Simulation summary

## Na$_2$Ti$_3$O$_7$ (#11), temperature: 300
Boltzmann equation in r2SCAN+U results
directionally averaged κ$_L$ at 300 K (BTE, r2SCAN+U): 2.22 W/m-K
lowest directional κ$_L$ at 300 K (r²SCAN+U): 1.28 W/m-K
κ$_L$,max/κ$_L$,min (r2SCAN+U, 300 K): 2.3
mean phonon Γ/ω (r2SCAN+U, 300 K): 6.9 %
off-diagonal share of the phonon thermal conductivity at 300 K in an r2SCAN+U BTE calculation: 34.37 %

## NaCuO2 (C2/m), temperature: 300
Boltzmann equation in r2SCAN+U results
directionally averaged κ$_L$ at 300 K (BTE, r2SCAN+U): 18.55 W/m-K
lowest directional κ$_L$ at 300 K (r²SCAN+U): 5.91 W/m-K
κ$_L$,max/κ$_L$,min (r2SCAN+U, 300 K): 6.8
mean phonon Γ/ω (r2SCAN+U, 300 K): 1.8 %
off-diagonal share of the phonon thermal conductivity at 300 K in an r2SCAN+U BTE calculation: 1.15 %

## GdCuO2 (R-3m), temperature: 300, grain: 50
Boltzmann equation in r2SCAN+U results
remark: without scattering by spins
directionally averaged κ$_L$ at 300 K (BTE, r2SCAN+U): 19.17 W/m-K
r2SCAN+U BTE phonon thermal conductivity κ$_{ph}$ in the direction of poorest heat conduction at 300 K: 18.67 W/m-K
κ$_{lat}$ anisotropy ratio (max/min) at 300 K from BTE calculations using r2SCAN with a Hubbard U correction: 1.08
κ$_l$,avg at T = 300 K and grain size d = 50 nm from r²SCAN+U: 6.3 W/m-K

## CsCu$_3$O$_2$ (#164), temperature: 300
Boltzmann equation in r2SCAN+U results
directionally averaged κ$_L$ at 300 K (BTE, r2SCAN+U): 1.23 W/m-K
r2SCAN+U BTE phonon thermal conductivity κ$_{ph}$ in the direction of poorest heat conduction at 300 K: 0.49 W/m-K
κ$_{lat}$ anisotropy ratio (max/min) at 300 K from BTE calculations using r2SCAN with a Hubbard U correction: 3.27
average frequency-normalised phonon broadening at 300 K from r2SCAN+U Boltzmann transport calculations: 4.04 %
off-diagonal share of the phonon thermal conductivity at 300 K in an r2SCAN+U BTE calculation: 12.79 %

## Zn2Ni2PdPtO8 (P2221), temperature: 300, grain: 50
Boltzmann equation in r2SCAN+U results
remark: without scattering by spins
directionally averaged κ$_L$ at 300 K (BTE, r2SCAN+U): 32.76 W/m-K
r2SCAN+U BTE phonon thermal conductivity κ$_{ph}$ in the direction of poorest heat conduction at 300 K: 31.79 W/m-K
κ$_{lat}$ anisotropy ratio (max/min) at 300 K from BTE calculations using r2SCAN with a Hubbard U correction: 1.07
κ$_l$,avg at T = 300 K and grain size d = 50 nm from r²SCAN+U: 7.3 W/m-K

## SnMoO$_2$F$_6$ (#38), temperature: 300
Boltzmann equation in r2SCAN+U+rVV10 results
directionally averaged κ$_L$ at 300 K (BTE, r2SCAN+U): 4.45 W/m-K
smallest principal value of the r2SCAN+U+vdW lattice thermal conductivity tensor at 300 K: 1.55 W/m-K
κ$_{lat}$ anisotropy ratio (max/min) at 300 K from BTE calculations using r2SCAN with a Hubbard U correction: 3.85
mean relative phonon linewidth at 300 K (dispersion-corrected r2SCAN+U): 2.6 %
off-diagonal share of the phonon thermal conductivity at 300 K in an r2SCAN+U BTE calculation: 7.51 %

## AlWO$_4$ (#65), temperature: 300
Boltzmann equation in r2SCAN+U results
directionally averaged κ$_L$ at 300 K (BTE, r2SCAN+U): 24.46 W/m-K
lowest directional κ$_L$ at 300 K (r²SCAN+U): 13.53 W/m-K
κ$_L$,max/κ$_L$,min (r2SCAN+U, 300 K): 2.4
mean phonon Γ/ω (r2SCAN+U, 300 K): 1.2 %
off-diagonal share of the phonon thermal conductivity at 300 K in an r2SCAN+U BTE calculation: 1.98 %

## CoAl$_3$O$_6$ (#146), temperature: 300, grain: 20
Boltzmann equation in r2SCAN+U results
directionally averaged κ$_L$ at 300 K (BTE, r2SCAN+U): 35.54 W/m-K
r2SCAN+U BTE phonon thermal conductivity κ$_{ph}$ in the direction of poorest heat conduction at 300 K: 34.59 W/m-K
κ$_{lat}$ anisotropy ratio (max/min) at 300 K from BTE calculations using r2SCAN with a Hubbard U correction: 1.08
average frequency-normalised phonon broadening at 300 K from r2SCAN+U Boltzmann transport calculations: 0.60 %
off-diagonal share of the phonon thermal conductivity at 300 K in an r2SCAN+U BTE calculation: 1.00 %
κ$_l$,avg at T = 300 K and grain size d = 20 nm from r²SCAN+U: 10.2 W/m-K

## WBO$_3$ (#167), temperature: 300, grain: 20
Boltzmann equation in r2SCAN+U results
remark: without scattering by spins
directionally averaged κ$_L$ at 300 K (BTE, r2SCAN+U): 35.22 W/m-K
r2SCAN+U BTE phonon thermal conductivity κ$_{ph}$ in the direction of poorest heat conduction at 300 K: 33.44 W/m-K
κ$_{lat}$ anisotropy ratio (max/min) at 300 K from BTE calculations using r2SCAN with a Hubbard U correction: 1.08
κ$_l$,avg at T = 300 K and grain size d = 20 nm from r²SCAN+U: 8.0 W/m-K

## Cu$_3$In$_2$AlO$_6$ (#193), temperature: 300, grain: 50
Boltzmann equation in r2SCAN+U results
directionally averaged κ$_L$ at 300 K (BTE, r2SCAN+U): 18.26 W/m-K
r2SCAN+U BTE phonon thermal conductivity κ$_{ph}$ in the direction of poorest heat conduction at 300 K: 17.38 W/m-K
κ$_{lat}$ anisotropy ratio (max/min) at 300 K from BTE calculations using r2SCAN with a Hubbard U correction: 1.15
average frequency-normalised phonon broadening at 300 K from r2SCAN+U Boltzmann transport calculations: 1.38 %
off-diagonal share of the phonon thermal conductivity at 300 K in an r2SCAN+U BTE calculation: 1.98 %
κ$_l$,avg at T = 300 K and grain size d = 50 nm from r²SCAN+U: 6.5 W/m-K

## CsCuO (#63), temperature: 300
Boltzmann equation in r2SCAN+U results
directionally averaged κ$_L$ at 300 K (BTE, r2SCAN+U): 1.39 W/m-K
r2SCAN+U BTE phonon thermal conductivity κ$_{ph}$ in the direction of poorest heat conduction at 300 K: 0.79 W/m-K
κ$_{lat}$ anisotropy ratio (max/min) at 300 K from BTE calculations using r2SCAN with a Hubbard U correction: 2.84
average frequency-normalised phonon broadening at 300 K from r2SCAN+U Boltzmann transport calculations: 5.63 %
off-diagonal share of the phonon thermal conductivity at 300 K in an r2SCAN+U BTE calculation: 8.06 %

## LuCuO2 (P63/mmc), temperature: 300
Boltzmann equation in r2SCAN+U results
directionally averaged κ$_L$ at 300 K (BTE, r2SCAN+U): 21.70 W/m-K
lowest directional κ$_L$ at 300 K (r²SCAN+U): 20.6 W/m-K
κ$_{lat}$ anisotropy ratio (max/min) at 300 K from BTE calculations using r2SCAN with a Hubbard U correction: 1.16
average frequency-normalised phonon broadening at 300 K from r2SCAN+U Boltzmann transport calculations: 1.32 %
off-diagonal share of the phonon thermal conductivity at 300 K in an r2SCAN+U BTE calculation: 0.88 %

## KCuO$_2$ (#63), temperature: 300
Boltzmann equation in r2SCAN+U results
directionally averaged κ$_L$ at 300 K (BTE, r2SCAN+U): 6.19 W/m-K
lowest directional κ$_L$ at 300 K (r²SCAN+U): 2.08 W/m-K
κ$_L$,max/κ$_L$,min (r2SCAN+U, 300 K): 6.3
mean phonon Γ/ω (r2SCAN+U, 300 K): 2.5 %
off-diagonal share of the phonon thermal conductivity at 300 K in an r2SCAN+U BTE calculation: 4.25 %

## Mn$_2$SiO$_4$ (#227), temperature: 300
Boltzmann equation in r2SCAN+U results
remark: without scattering by spins
directionally averaged κ$_L$ at 300 K (BTE, r2SCAN+U): 7.68 W/m-K
lowest directional κ$_L$ at 300 K (r²SCAN+U): 7.70 W/m-K
κ$_{lat}$ anisotropy ratio (max/min) at 300 K from BTE calculations using r2SCAN with a Hubbard U correction: 1.00

## SrNiCo$_2$O$_6$ (#63), temperature: 300
Boltzmann equation in r2SCAN+U results
directionally averaged κ$_L$ at 300 K (BTE, r2SCAN+U): 35.80 W/m-K
lowest directional κ$_L$ at 300 K (r²SCAN+U): 7.49 W/m-K
κ$_L$,max/κ$_L$,min (r2SCAN+U, 300 K): 7.2
mean phonon Γ/ω (r2SCAN+U, 300 K): 0.4 %
off-diagonal share of the phonon thermal conductivity at 300 K in an r2SCAN+U BTE calculation: 1.20 %

## 2H-CuInO$_2$ (#194), temperature: 300, grain: 50
Boltzmann equation in r2SCAN+U results
directionally averaged κ$_L$ at 300 K (BTE, r2SCAN+U): 31.13 W/m-K
r2SCAN+U BTE phonon thermal conductivity κ$_{ph}$ in the direction of poorest heat conduction at 300 K: 26.43 W/m-K
κ$_{lat}$ anisotropy ratio (max/min) at 300 K from BTE calculations using r2SCAN with a Hubbard U correction: 1.53
average frequency-normalised phonon broadening at 300 K from r2SCAN+U Boltzmann transport calculations: 1.11 %
off-diagonal share of the phonon thermal conductivity at 300 K in an r2SCAN+U BTE calculation: 0.53 %
κ$_l$,avg at T = 300 K and grain size d = 50 nm from r²SCAN+U: 10.0 W/m-K

## Ag$_3$Cu$_8$AuO$_6$ (#12), temperature: 300
Boltzmann equation in r2SCAN+U results
directionally averaged κ$_L$ at 300 K (BTE, r2SCAN+U): 1.58 W/m-K
r2SCAN+U BTE phonon thermal conductivity κ$_{ph}$ in the direction of poorest heat conduction at 300 K: 1.32 W/m-K
average frequency-normalised phonon broadening at 300 K from r2SCAN+U Boltzmann transport calculations: 3.80 %

## Hg$_2$WO$_4$ (#15), temperature: 300
Boltzmann equation in r2SCAN+U+rVV10 results
directionally averaged κ$_L$ at 300 K (BTE, r2SCAN+U): 2.28 W/m-K
r2SCAN+U BTE phonon thermal conductivity κ$_{ph}$ in the direction of poorest heat conduction at 300 K: 1.00 W/m-K
κ$_{lat}$ anisotropy ratio (max/min) at 300 K from BTE calculations using r2SCAN with a Hubbard U correction: 4.06
average frequency-normalised phonon broadening at 300 K from r2SCAN+U Boltzmann transport calculations: 2.71 %
off-diagonal share of the phonon thermal conductivity at 300 K in an r2SCAN+U BTE calculation: 7.50 %

## CuBe4O4F (R-3m), temperature: 300, grain: 20
Boltzmann equation in r2SCAN+U results
directionally averaged κ$_L$ at 300 K (BTE, r2SCAN+U): 101.60 W/m-K
r2SCAN+U BTE phonon thermal conductivity κ$_{ph}$ in the direction of poorest heat conduction at 300 K: 41.00 W/m-K
κ$_{lat}$ anisotropy ratio (max/min) at 300 K from BTE calculations using r2SCAN with a Hubbard U correction: 3.22
average frequency-normalised phonon broadening at 300 K from r2SCAN+U Boltzmann transport calculations: 0.34 %
off-diagonal share of the phonon thermal conductivity at 300 K in an r2SCAN+U BTE calculation: 0.29 %
κ$_l$,avg at T = 300 K and grain size d = 20 nm from r²SCAN+U: 26.9 W/m-K

## inverse spinel NiGa$_2$O$_4$ (#74), temperature: 300
Boltzmann equation in r2SCAN+U results
remark: without scattering by spins
directionally averaged κ$_L$ at 300 K (BTE, r2SCAN+U): 36.49 W/m-K
lowest directional κ$_L$ at 300 K (r²SCAN+U): 36.2 W/m-K
κ$_{lat}$ anisotropy ratio (max/min) at 300 K from BTE calculations using r2SCAN with a Hubbard U correction: 1.01
experimental value: NiGa2O4 (alloy, Fd-3m): thermal conductivity = 4 W/(m K) (film, 40 nm, 295 K, time-domain thermoreflectance)

## WO$_3$ (#173), temperature: 300
Boltzmann equation in r2SCAN+U results
directionally averaged κ$_L$ at 300 K (BTE, r2SCAN+U): 6.25 W/m-K
lowest directional κ$_L$ at 300 K (r²SCAN+U): 5.30 W/m-K
κ$_L$,max/κ$_L$,min (r2SCAN+U, 300 K): 1.5
mean phonon Γ/ω (r2SCAN+U, 300 K): 1.7 %
off-diagonal share of the phonon thermal conductivity at 300 K in an r2SCAN+U BTE calculation: 10.67 %

## VBrF$_2$ (#12), temperature: 300
Boltzmann equation in r2SCAN+U+rVV10 results
remark: without scattering by spins
directionally averaged κ$_L$ at 300 K (BTE, r2SCAN+U): 5.81 W/m-K
r2SCAN+U BTE phonon thermal conductivity κ$_{ph}$ in the direction of poorest heat conduction at 300 K: 1.28 W/m-K
ratio of maximum to minimum directional lattice thermal conductivity at 300 K from r2SCAN+U with van der Waals corrections: 6.4

## NaFePdO4 (P2/m), temperature: 300
Boltzmann equation in r2SCAN+U results
remark: without scattering by spins
directionally averaged κ$_L$ at 300 K (BTE, r2SCAN+U): 11.45 W/m-K
lowest directional κ$_L$ at 300 K (r²SCAN+U): 2.65 W/m-K
κ$_L$,max/κ$_L$,min (r2SCAN+U, 300 K): 7.5

## LaTiAsO$_6$ (#182), temperature: 300
Boltzmann equation in r2SCAN+U results
directionally averaged κ$_L$ at 300 K (BTE, r2SCAN+U): 7.82 W/m-K
r2SCAN+U BTE phonon thermal conductivity κ$_{ph}$ in the direction of poorest heat conduction at 300 K: 7.45 W/m-K
κ$_{lat}$ anisotropy ratio (max/min) at 300 K from BTE calculations using r2SCAN with a Hubbard U correction: 1.07
average frequency-normalised phonon broadening at 300 K from r2SCAN+U Boltzmann transport calculations: 1.60 %
off-diagonal share of the phonon thermal conductivity at 300 K in an r2SCAN+U BTE calculation: 4.30 %

## Bi$_3$Ni$_2$TaO$_9$ (#158), temperature: 300
Boltzmann equation in r2SCAN+U results
remark: without scattering by spins
directionally averaged κ$_L$ at 300 K (BTE, r2SCAN+U): 1.32 W/m-K
r2SCAN+U BTE phonon thermal conductivity κ$_{ph}$ in the direction of poorest heat conduction at 300 K: 1.31 W/m-K
κ$_{lat}$ anisotropy ratio (max/min) at 300 K from BTE calculations using r2SCAN with a Hubbard U correction: 1.02

## beta-V$_2$O$_5$, temperature: 300
Boltzmann equation in r2SCAN+U+rVV10 results
directionally averaged κ$_L$ at 300 K (BTE, r2SCAN+U): 6.65 W/m-K
r2SCAN+U BTE phonon thermal conductivity κ$_{ph}$ in the direction of poorest heat conduction at 300 K: 2.49 W/m-K
ratio of maximum to minimum directional lattice thermal conductivity at 300 K from r2SCAN+U with van der Waals corrections: 4.6
mean relative phonon linewidth at 300 K (dispersion-corrected r2SCAN+U): 2.4 %
off-diagonal share of the phonon thermal conductivity at 300 K in an r2SCAN+U BTE calculation: 8.00 %
experimental value: V2O5 (Pmmn): thermal conductivity = 4.4 W/(m K) (298 K)

## Hg$_2$Ni$_3$SbO$_8$ (#96), temperature: 300
Boltzmann equation in r2SCAN+U results
remark: without scattering by spins
directionally averaged κ$_L$ at 300 K (BTE, r2SCAN+U): 1.87 W/m-K
r2SCAN+U BTE phonon thermal conductivity κ$_{ph}$ in the direction of poorest heat conduction at 300 K: 1.80 W/m-K
κ$_{lat}$ anisotropy ratio (max/min) at 300 K from BTE calculations using r2SCAN with a Hubbard U correction: 1.12

## TaV$_2$O$_6$(PO$_4$) (#85), temperature: 300
Boltzmann equation in r2SCAN+U results
directionally averaged κ$_L$ at 300 K (BTE, r2SCAN+U): 4.64 W/m-K
lowest directional κ$_L$ at 300 K (r²SCAN+U): 1.71 W/m-K
κ$_L$,max/κ$_L$,min (r2SCAN+U, 300 K): 3.6
mean phonon Γ/ω (r2SCAN+U, 300 K): 2.6 %
off-diagonal share of the phonon thermal conductivity at 300 K in an r2SCAN+U BTE calculation: 11.01 %

## RbCrTiV$_2$O$_8$ (#8), temperature: 300
Boltzmann equation in r2SCAN+U results
remark: without scattering by spins
directionally averaged κ$_L$ at 300 K (BTE, r2SCAN+U): 8.17 W/m-K
lowest directional κ$_L$ at 300 K (r²SCAN+U): 4.51 W/m-K
κ$_L$,max/κ$_L$,min (r2SCAN+U, 300 K): 3.3

## TiW$_3$O$_8$ (#156), temperature: 300, grain: 50
Boltzmann equation in r2SCAN+U results
directionally averaged κ$_L$ at 300 K (BTE, r2SCAN+U): 14.23 W/m-K
r2SCAN+U BTE phonon thermal conductivity κ$_{ph}$ in the direction of poorest heat conduction at 300 K: 10.27 W/m-K
κ$_{lat}$ anisotropy ratio (max/min) at 300 K from BTE calculations using r2SCAN with a Hubbard U correction: 1.58
average frequency-normalised phonon broadening at 300 K from r2SCAN+U Boltzmann transport calculations: 1.09 %
off-diagonal share of the phonon thermal conductivity at 300 K in an r2SCAN+U BTE calculation: 1.67 %
κ$_l$,avg at T = 300 K and grain size d = 50 nm from r²SCAN+U: 5.2 W/m-K

## BaCu$_2$O$_4$ (#12), temperature: 300
Boltzmann equation in r2SCAN+U results
directionally averaged κ$_L$ at 300 K (BTE, r2SCAN+U): 9.63 W/m-K
lowest directional κ$_L$ at 300 K (r²SCAN+U): 2.05 W/m-K
κ$_L$,max/κ$_L$,min (r2SCAN+U, 300 K): 11.6
mean phonon Γ/ω (r2SCAN+U, 300 K): 2.1 %
off-diagonal share of the phonon thermal conductivity at 300 K in an r2SCAN+U BTE calculation: 4.83 %

## AgCuVO4 (Pnma), temperature: 300
Boltzmann equation in r2SCAN+U results
remark: without scattering by spins
directionally averaged κ$_L$ at 300 K (BTE, r2SCAN+U): 1.51 W/m-K
r2SCAN+U BTE phonon thermal conductivity κ$_{ph}$ in the direction of poorest heat conduction at 300 K: 1.32 W/m-K
κ$_{lat}$ anisotropy ratio (max/min) at 300 K from BTE calculations using r2SCAN with a Hubbard U correction: 1.23